WNCl2 in Imm2
functional: r2SCAN+U+rVV10
energy of formation: -0.57 eV per atom

AlB2-type CrB2 in P6/mmm
functional: DFT-PBE
energy of formation: -0.35 eV per atom
lab value: formation enthalpy -119 kJ/mol (at 298 K, by solute-solvent drop calorimetry)